Computed values

compound & symmetry & method & remark & result & observed \\
\hline
TbO(NO3) & Aem2, orthorhombic & hybrid DFT (HSE06) & 4f levels left out & calculated lowest direct bandgap 4.89 eV; calculated band-gap energy (incl. SOC) 4.70 eV & - \\
MgZn4S5 & P3m1, trigonal & hybrid DFT (HSE06) & - & calculated lowest direct bandgap 3.45 eV & - \\
SrBiO2(NO3) & Cm, monoclinic & hybrid DFT (HSE06) & - & calculated lowest direct bandgap 3.51 eV; calculated band-gap energy (incl. SOC) 3.27 eV & - \\
Ti3GeO8 & P2/m, monoclinic & hybrid DFT (HSE06) & - & calculated lowest direct bandgap 3.20 eV & - \\
Rb2PrCl5 & Pnma, orthorhombic & hybrid DFT (HSE06) & 4f levels left out & calculated lowest direct bandgap 6.16 eV & - \\
stannite Cu2ZnGeS4 & I-42m, tetragonal & HSE06+D3 & - & calculated lowest direct bandgap 1.86 eV; calculated band-gap energy (incl. SOC) 1.84 eV; mass density 4.50 g/cc; E_hull (compound itself excluded from the hull) 6 meV per atom & band gap 2.25 eV (stannite, 300 K, direct), density 4.354 g/cm³ (stannite, 300 K, X-ray) \\
Ag2MgSiO4 & I-4, tetragonal & hybrid DFT (HSE06) & - & calculated lowest direct bandgap 2.81 eV; calculated band-gap energy (incl. SOC) 2.32 eV; mass density 5.27 g/cc; E_hull (compound itself excluded from the hull) 18 meV per atom & - \\
CsYCdSe3 & Cmcm & hybrid DFT (HSE06) & - & calculated lowest direct bandgap 3.10 eV; calculated band-gap energy (incl. SOC) 2.98 eV & optical gap 2.54 eV (for light along the 11.1 Å axis, at an unstated temperature, by optical absorption, on a single crystal) \\